Computed values

DFT-PBEsol run on monoclinic CdZnS2 in Cm finished: a-axis length = 13.07 angstrom, length of lattice vector b = 3.925 angstrom, length of lattice vector c = 6.880 angstrom, calculated density = 4.620 g/cm^3, average nearest-neighbor distance ⟨dNN⟩ = 2.369 angstrom, β (conventional cell) = 99.65 deg
DFT (LDA) run on tetragonal CuSn3O4 in P4mm, +1.5% biaxial strain in the (100) plane (remark: doubtful) finished: strain energy Es = 1.697 meV atom⁻¹
SevenNet-0 (machine-learned potential) run on LaSnRuTiO6 in F-43m finished: lowest ω_opt(Γ) (< 0 if imaginary) = -199.6 1/cm
DFT-PBE run on monoclinic PtPd2IrSi4 in Pm (remark: doubtful: the k-mesh, or the interpolation on it, may be too coarse) finished: density of states N(E) averaged over approximately EF ± 0.2 eV = 0.261 states/eV per atom
MACE-MPA-0 (machine-learned potential) run on fluorite-type CoSi2 in Fm-3m finished: V/N = 13.0 Å³/atom; vs measured: volume = 12.87 Å³/atom (diffraction)
GFN1-xTB (tight binding) run on trigonal TiPt2Se6 in P-3m1, +2.4% biaxial strain in the (0001) plane finished: V/N = 19.1 Å³/atom
PBE+D3 run on InGa7Se8 in P3m1 finished: theoretical Eg (direct) = 0.819 eV
rev-vdW-DF2 run on orthorhombic AlGaN2 in Pmma finished: V/N = 15.5 Å³/atom
rSCAN run on Cu2ZnSnS4 in I-42m (remark: doubtful: it includes the strain energy of another functional's geometry) finished: heat of formation = -0.59 eV atom⁻¹; vs measured: Cu2ZnSnS4 (I-4): formation enthalpy = -468 kJ/mol (at 298 K, by reaction calorimetry from simple sulphides)
DFT-PBE run on tetragonal DyBi2O4Br in P4/mmm finished: V/N = 18.0 Å³/atom; vs measured: volume = 17.17 Å³/atom (diffraction)
RPBE run on orthorhombic GeSiCSn in Pmm2 finished: density of states N(E) averaged over approximately EF ± 0.2 eV = 0.277 states/eV per atom, mean Fermi velocity ⟨vF⟩ = 8.420 10⁵ m/s
DFT-PBEsol run on CuPt-ordered InGaSb2 in R3m, -2.25% biaxial strain in the (0001) plane finished: strain energy Es = 10.05 meV atom⁻¹, average in-plane stress (σxx + σyy)/2 (tensile > 0) = -2.345 GPa
PET-OMAD-S (machine-learned potential) run on orthorhombic VNbN2 in Pmm2 finished: compression modulus = 305 GPa
DFT-PBE run on AgSbS2 in Pmmm (remark: doubtful: it includes the strain energy of another functional's geometry) finished: heat of formation = 0.01 eV atom⁻¹; vs measured: AgSbS2 (phase not stated): formation enthalpy = -103 kJ/mol (298 K, EMF)
DFT (r2SCAN) run on monoclinic LiSnV2F9 in C2/c finished: net spin moment = 0.31 Bohr magnetons per atom
SevenNet-0 (machine-learned potential) run on orthorhombic Ga2PAs in Ima2 finished: V/N = 22.2 Å³/atom
DFT-PBEsol run on orthorhombic ScNbGa2Sb2 in Amm2, +0.8% biaxial strain in the (001) plane finished: maximum distance from Nb to its first-shell neighbors = 2.921 angstrom, relative change in the (001) interplanar spacing = -0.645 %
DFT-PBEsol run on orthorhombic Ta2O5 in Pmmn, +1.2% biaxial strain in the (001) plane finished: a-axis length = 3.891 angstrom, length of lattice vector b = 13.17 angstrom, length of lattice vector c = 3.860 angstrom, calculated density = 7.417 g/cm^3, average nearest-neighbor distance ⟨dNN⟩ = 1.951 angstrom, minimum first-shell distance around Ta = 1.924 angstrom; vs measured: unstrained Ta2O5 (phase not stated): density = 8.24 g/cm³
DFT-PBE run on orthorhombic Ca5Mn2Bi6 in Pbam finished: V/N = 31.5 Å³/atom
PBE+D3(BJ) run on monoclinic Mo4Se3Te5 in Pm finished: V/N = 22.5 Å³/atom
rigid-ion Morse (force field) run on monoclinic GeSi2O6 in C2, +2% biaxial strain in the (001) plane finished: strain energy Es = 2.423 meV atom⁻¹, average in-plane stress (σxx + σyy)/2 (tensile > 0) = 1.377 GPa
DFT-PBEsol run on LiMgAlF6 in P312 finished: stiffness matrix element C33 = 147.4 GPa, stiffness matrix element C44 = 63.80 GPa, Hill-averaged Poisson ratio = 0.247, polycrystalline longitudinal sound velocity = 7.146 km s⁻¹, isotropic aggregate VS = 4.144 km s⁻¹, Debye temperature from elastic wave velocities = 638.9 K
DFT-PBEsol run on SnSSe, 2D slab (remark: doubtful) finished: IP = 6.22 eV
DFT-PBE run on orthorhombic AuTe2I in Pmma, +1.5% shear strain between [010] and [100] finished: strain energy Es = 0.062 meV atom⁻¹, shear stress = 0.045 GPa